Simulation summary

tetragonal Ba1 H1 I1 (P4/nmm)
functional: QSGW with the vertex
vertex-corrected QSGW band gap: 4.60 eV
E_g^dir (QSGW + vertex): 4.60 eV

triclinic B2 Co2 Y1 (P-1), treated as non-magnetic
functional: PBE
density: 6.44 g/cm3
cohesive energy (E_coh): 5.88 eV atom⁻¹
N(E_F): 0.52 per eV per atom

tetragonal Cr1 In1 O6 Te1 (P42nm)
functional: r2SCAN
remark: the magnetic order is undecided
magnetic moment per atom: 0.33 μB/atom

RbSb (P3121)
functional: r2SCAN+rVV10
ΔE_f: -0.50 eV atom⁻¹
lab value: RbSb (P212121): formation enthalpy -100 kJ/mol, or -0.5182 eV/atom (298.15 K, National Bureau of Standards selected value)

monoclinic F1 H1 K1 O3 P1 (P21/c)
functional: r2SCAN+rVV10
density: 2.50 g/cm3
energy relative to competing phases: 14 meV per atom
cohesive energy (E_coh): 4.62 eV atom⁻¹

MgCo2Ni2B4 (P-4m2)
functional: PBE
magnetic moment per atom: 0.00 μB/atom

tetragonal Ba6 Hf5 S16 (I4/mmm)
functional: r2SCAN+rVV10
ΔE_f: -2.17 eV atom⁻¹

K2SnBr6 (P21/c)
functional: r2SCAN+rVV10
density: 3.90 g/cm3
energy relative to competing phases: -69 meV per atom
cohesive energy (E_coh): 2.94 eV atom⁻¹
lab value: K2SnBr6 (phase not stated): density 3.783 g/cm³